| Crystal | Space group | System | measured | Functional | Volume [Å³ per atom] |
|---|---|---|---|---|---|
| RbCu$_{4}$S$_{3}$ | P4/mmm, tetragonal | - | - | PBE+D3 | 18 |
| Ta2NbWAl12 | Pmmm | at 10 GPa | - | PBEsol | 14 |
| CsRbSr$_{2}$Cl$_{6}$ | Amm2, orthorhombic | - | - | PET-OMAD-S+D3(BJ) (machine-learned potential) | 30 |
| W$_{4}$MoC$_{5}$ | Cm, monoclinic | -1% strain applied along the [010] axis | - | r²SCAN | 10 |
| CsCl-type CsBr | Pm-3m, cubic | - | - | PET-MAD-S 1.6 (machine-learned potential) | 40 |
| In$_{4}$Ga$_{3}$As$_{7}$ | R3m, rhombohedral | - | - | r²SCAN | 26 |
| ScAlN$_{2}$ | P3m1, trigonal | - | - | PBE | 13 |
| ZnGeN2 | P3m1 | - | ZnGeN2 (Pna21): volume = 11.40 Å³/atom (diffraction) | vdW-DF-cx | 12 |
| Mg$_{2}$AuAg | Fm-3m, cubic | under biaxial strain of -1.5% in the (111) plane | - | EAM (force field) | 19 |
| TaNbP$_{2}$ | P-6, hexagonal | - | - | PBEsol | 18 |
| Hg$_{2}$TeO$_{3}$ | Pma2, orthorhombic | - | volume = 19.69 Å³/atom (diffraction) | PBE+D3(BJ) | 20 |
| BeLa$_{2}$Sb$_{2}$Te | P-6m2, hexagonal | at 6 GPa | - | PBE | 34 |